According to DFT-PBEsol, the RbGeVCl6 (11-20) surface (P312) (13.0 Å slab) has an ionization energy of 5.1 eV.

According to DFT-r2SCAN, a neutral interstitial H atom in V2Nb (Fd-3m) (24-site supercell) has an electronic density of states near the Fermi level (within about 0.4 eV) of 1.177 states/eV per atom.

At the DFT-HSE06 level, Mg substituting for Mo (site 1 of 2) in β′-MoO3 (P21/c) (1 in 8) (remark: doubtful: it includes the strain energy of another functional's geometry) shows a ΔE_sub of 6.9 eV.

In the lab, undoped RuSi (P213) shows a band gap of 0.26 eV (electrical transport). At the DFT-r2SCAN level, S on the Ru site in FeSi-type ruthenium monosilicide (substitution level 1/16) shows a computed largest Eg near the Fermi energy of 0.234 eV and a computed E_gap (HOMO-LUMO) of 0.000 eV.

According to r2SCAN+SOC, the RhTeS2 (11-20) surface (R-3m) (10.6 Å slab) has a surface energy γ of 0.7 J m⁻².

According to r2SCAN+SOC, Li on the Au site in GaAuLa6 (C2/m) (substitution level 1/4) (remark: doubtful: the cells may differ in a second way, such as a distortion that only some of them made, so their differences needn't come from the stated change) has an electronic density of states near the Fermi level (within about 0.4 eV) of 1.153 states/eV per atom.

According to DFT-HSE06, the MnHf3N (110) surface (Cmcm) (12.4 Å slab) (remark: doubtful: this k-mesh is coarse for a metal) has a vacuum work function of 3.2 eV.

At the DFT-r2SCAN level, the SrHN (001) surface (Cmcm) (8.1 Å slab) shows a surface energy γ of 0.4 J m⁻².

At the MACE-MPA-0 (machine-learned potential) level, the Pt2CoRh6 (100) surface (C2/m) (21.6 Å slab) shows a surface energy γ of 2.5 J m⁻².

At the r2SCAN+rVV10 level, a neutral Fe-site vacancy in Pt3Fe (P63/mmc) (24-atom supercell, Pt-rich conditions) (remark: doubtful: it includes the strain energy of another functional's geometry) shows an E_f of 1.1 eV.

At the vdW-DF-cx level, the Co5IrSc6 (010) surface (Cmmm) (13.1 Å slab) shows an electronic density of states near the Fermi level (within about 0.2 eV) of 0.825 states/eV per atom and a maximum local spin moment of 0.494 μB.

According to DFT-r2SCAN, Ta2FeInO8 (Cm) has a mean nearest-neighbour (NN) distance of indium for a coordination number of 6 of 2.148 angstrom and a mean nearest-neighbour (NN) distance of iron for a coordination number of 6 of 2.080 angstrom.